DFT results

monoclinic TiW₂N₃ (Cm, no. 8); SevenNet-0 (machine-learned potential); V/N 10.3 Å³/atom
B2 AlRu; HSE12s; calculated band gap 0.00 eV [experimental value: band gap = 0 eV (metallic, no gap)]
monoclinic ordered Hf₀.₅Zr₀.₅V₅ (C2/m, no. 12), +0.8% (001) biaxial strain; HSE06; V/N 14.8 Å³/atom
rhombohedral Lu₂YBiO₆ (R3, no. 146); PBEsol; electron band mass 1.28 m_0
BaLaSc2O6 (Fm-3m); SevenNet-l3i5 (machine-learned potential); bulk modulus 144 GPa
cubic CaLi₂In (Fm3̄m, no. 225); r2SCAN; enthalpy of formation -0.35 eV per atom
tetragonal MgCuZn₂ (P4/mmm, no. 123); HSE06 (remark: doubtful: it includes the strain energy of another functional's geometry); enthalpy of formation -0.07 eV per atom
cubic V₃Ag (Pm3̄n, no. 223); HSE06 (remark: doubtful); enthalpy of formation 0.29 eV per atom
monoclinic SO₃ (P2₁/c, no. 14); DD-RSH-CAM; calculated direct gap Eg,dir 11.01 eV
tetragonal AuB (P4/nmm, no. 129), using the IrB cell parameters; HSEsol; calculated band gap 0.00 eV
Ag2CdSiSe3Te (Cm), -3% biaxial strain in the (100) plane; PET-OMAD-S (machine-learned potential); energy relative to the unstrained structure 8.986 meV atom⁻¹; mean biaxial stress (tension positive) -1.762 GPa
K2I2BrCl (P1); PET-MAD-S 1.6 (machine-learned potential); highest phonon frequency at q = 0 for the cell used in the calculation 183.7 cm-1